compound	space group	case	functional	remark	result	experiment
Mn3 Ni1	No. 194	-	PBEsol	-	average volume per atom 10.3 A^3/atom	-
O8 Sn1 Zr3	No. 215	-	TM	-	formation energy per atom -3.10 eV per atom	-
Ca4 Pd5 Zr1	No. 123	-	HSE06	doubtful: it includes the strain energy of another functional's geometry	formation energy per atom -0.76 eV per atom	-
In1 Mg1 Pt2	No. 139	-	r2SCAN	-	electronic DOS in a window of about ±0.4 eV centered on the Fermi energy 0.278 states/eV per atom	-
VNi3	Pmmn	-	HSE06	-	calculated bandgap 0.00 eV	-
(010)-oriented Ca1 Ga2 Sr1 surface	No. 38	6.2 Å slab	PBEsol	-	electronic DOS in a window of about ±0.2 eV centered on the Fermi energy 0.493 states/eV per atom	-
Al1 Mg2 Rh4 Si1	No. 123	-	r2SCAN	-	calculated density 7.957 g/cc; average nearest-neighbor distance 2.583 angstrom; average bond length from Si to its 8 closest atoms 2.572 angstrom; average bond length from Al to its 8 closest atoms 2.617 angstrom	-
Co4 Ni15 Pt1	No. 123	-	PBEsol	-	unit-cell parameter a 3.498 angstrom; unit-cell edge length c 17.44 angstrom	-
Pb4SnS5	C2/m	(010) surface, 6.2 Å film	r2SCAN+rVV10	-	calculated bandgap 0.00 eV	bulk Pb0.8Sn0.2S (alloy, Pnma): band gap 1.22 eV (295 K, diffuse reflectance)
(110)-oriented Au4 Rh1 Y5 surface	No. 123	5.0 Å slab	r2SCAN	-	work function 3.28 eV	-
Zn2CdTe3	Cmc21	neutral H interstitial, 36-atom cell	PBEsol	doubtful	total magnetic moment per cell 0.250 μB; largest single-site spin moment (m_max) 0.025 μB	-
Ca3 O6 Sr1 Y2	No. 8	-	r2SCAN	-	average volume per atom 14.2 A^3/atom	-
(101̄0)-oriented Al1 Er1 Ni1 surface	No. 189	6.0 Å slab	BEEF-vdW	-	electronic DOS in a window of about ±0.2 eV centered on the Fermi energy 2.500 states/eV per atom; spin polarization near EF -75.22 %; largest single-site spin moment (m_max) 2.545 μB	-
orthorhombic lead(II) zirconate	-	Ag on the Pb site (8-fold site), 1/8 substitution	r2SCAN	-	substitutional energy 3.23 eV	-
Al2 Au2 U1	No. 67	-	PBEsol	not the ground state	electronic DOS in a window of about ±0.2 eV centered on the Fermi energy 1.905 states/eV per atom; spin polarization near EF 69.55 %; largest single-site spin moment (m_max) 2.189 μB	-
CuAl7	P4/mmm	neutral Cu-on-Al antisite (site 3 of 4), 32-atom cell	r2SCAN	-	average outward relaxation of the first-neighbor shell around the defect -0.036 angstrom; maximum host-atom displacement 0.055 angstrom	-
SrCa3O4	Pm-3m	Lu substituting for Sr, 1 in 4	PBEsol	doubtful: the moment doesn't fit the electron count, so bands are partly filled on this k-mesh	total magnetic moment per cell 0.777 μB; largest single-site spin moment (m_max) 0.035 μB	-
(100)-oriented Al3 V2 surface	No. 83	9.0 Å slab	r2SCAN	-	surface energy γ 2.24 J/m^2	-
Ni1 Sc1 Si1	No. 74	-	HSE06	-	electronic DOS in a window of about ±0.4 eV centered on the Fermi energy 0.485 states/eV per atom	-
K1 Na1 O2 Tl2	No. 8	-	HSE06	-	calculated direct band gap 2.480 eV	-
KTaO3	C2/c	(010) surface, 10.6 Å film	r2SCAN+D3(BJ)-ATM	doubtful: it includes the strain energy of another functional's geometry	surface energy γ 0.80 J/m^2	-
Ba2 La4 O9 Sr1	No. 146	-	HSE06	-	average volume per atom 19.2 A^3/atom	-
D019 Fe₃Sn	-	W on the Fe site, 1/18 substitution	r2SCAN	-	unit-cell parameter a 5.516 angstrom; unit-cell edge length c 4.358 angstrom; average bond length at the dopant site (12 nearest neighbors) 2.733 angstrom; per-atom volume change ΔV/V0 1.254 %	-
perovskite scandium chromite	-	neutral Cr monovacancy, 40-atom supercell, referenced to the pure elements	r2SCAN	not the ground state; doubtful	E_f 6.21 eV	-